{"formula": "MgZnO2", "sg": "R-3m", "case": "+0.75% biaxial strain in the (11-20) plane", "xc": "DFT-PBEsol", "remark": "doubtful", "mean κ_lat (T = 300 K) [W m⁻¹ K⁻¹]": 9.559, "lattice contribution to the c-axis thermal conductivity at room temperature [W m⁻¹ K⁻¹]": 7.946, "isotropic average of the lattice thermal conductivity tensor at room temperature in the absence of isotopic disorder [W m⁻¹ K⁻¹]": 9.774}
{"formula": "ordered AlP₀.₅Sb₀.₅", "sg": "P3m1, #156", "case": "at 0.5 GPa", "xc": "DFT-PBEsol", "remark": "doubtful", "mean κ_lat (T = 300 K) [W m⁻¹ K⁻¹]": 24.24, "lattice thermal conductivity κ_⊥ (normal to c) at room temperature [W m⁻¹ K⁻¹]": 28.28, "lattice contribution to the c-axis thermal conductivity at room temperature [W m⁻¹ K⁻¹]": 16.16, "isotropic average of the lattice thermal conductivity tensor at room temperature in the absence of isotopic disorder [W m⁻¹ K⁻¹]": 24.52}
{"formula": "wurtzite cadmium sulphide", "case": "at 6 GPa", "experiment": "CdS (P63mc) at ambient pressure: thermal conductivity = 20 W/(m K) (283 K, handbook value); CdS (greenockite, P63mc) at ambient pressure: thermal conductivity = 14 W/(m K) (in the basal plane); CdS (wurtzite, P63mc) at ambient pressure: thermal conductivity = 0.2 W/(cm K) (along c)", "xc": "PET-OMat-S (machine-learned potential)", "mean κ_lat (T = 300 K) [W m⁻¹ K⁻¹]": 6.397, "lattice thermal conductivity κ_⊥ (normal to c) at room temperature [W m⁻¹ K⁻¹]": 6.024, "lattice contribution to the c-axis thermal conductivity at room temperature [W m⁻¹ K⁻¹]": 7.144, "isotropic average of the lattice thermal conductivity tensor at room temperature in the absence of isotopic disorder [W m⁻¹ K⁻¹]": 6.590}
{"formula": "cubic boron arsenide", "sg": "F4̄3m, #216", "case": "at 2.5 GPa", "experiment": "BAs (cubic, F-43m) at ambient pressure: thermal conductivity = 1300 W/(m K)", "xc": "PET-OMat-S (machine-learned potential)", "mean κ_lat (T = 300 K) [W m⁻¹ K⁻¹]": 1087, "isotropic average of the lattice thermal conductivity tensor at room temperature in the absence of isotopic disorder [W m⁻¹ K⁻¹]": 1230}